DFT results

Q: What does r2SCAN+rVV10 give for Li6SbOF (space group F-43m)?
A: The average volume per atom is 14.8 Å^3/atom.

Task: estimate the r2SCAN+rVV10 result for the niobium nickel arsenide NbNi2As3 (space group Pmc2_1).
Answer: average volume per atom 14.9 Å^3/atom

Q: What does r2SCAN+rVV10 give for the scandium gold phosphide Sc2Au3P4 (space group P2_1/c)?
A: The average volume per atom is 20.5 Å^3/atom.

Q: What does r2SCAN+rVV10 give for the bismuth gallium oxide BiGa3O6 (space group P6_3/mmc)?
A: The average volume per atom is 10.4 Å^3/atom.

Task: estimate the DFT-r2SCAN result for CuAlNF (space group I-42d).
Answer: average volume per atom 13.2 Å^3/atom

Q: What does DFT-r2SCAN give for LaFeGeSi (space group Cmcm)?
A: The average volume per atom is 19.5 Å^3/atom.

Task: estimate the r2SCAN+rVV10 result for the gallium tin oxide GaSnO2 (space group P-3).
Answer: average volume per atom 16.3 Å^3/atom

Measurements on BN (F-43m) find a volume of 5.91 Å³/atom (diffraction).
Q: What does DFT-r2SCAN give for BN (space group F-43m)?
A: The average volume per atom is 5.9 Å^3/atom.

Task: estimate the DFT-r2SCAN result for the strontium nickel carbide SrNiC (space group C2/m).
Answer: average volume per atom 18.0 Å^3/atom

Experiment gives Tl2O (R-3m) a volume of 22.51 Å³/atom (diffraction).
Q: What does r2SCAN+rVV10 give for the thallium oxide Tl2O (space group P-3m1)?
A: The average volume per atom is 22.8 Å^3/atom.

Q: What does DFT-r2SCAN give for Hf2MnIn (space group P4/mmm)?
A: The average volume per atom is 18.5 Å^3/atom.

Q: What does DFT-r2SCAN give for Ti4Mn4Al intermetallic (space group Pmma)?
A: The average volume per atom is 14.2 Å^3/atom.

Task: estimate the r2SCAN+rVV10 result for Co2TeO6 (space group P-31m).
Answer: average volume per atom 10.8 Å^3/atom

Q: What does r2SCAN+rVV10 give for Cu4OI2 (space group C2)?
A: The average volume per atom is 20.8 Å^3/atom.

Task: estimate the DFT-r2SCAN result for the magnesium platinum molybdenum oxide MgPtMoO6 (space group P2_1/m).
Answer: average volume per atom 12.2 Å^3/atom

Task: estimate the rev-vdW-DF2 result for B4CF8 (space group I-4).
Answer: average volume per atom 13.6 Å^3/atom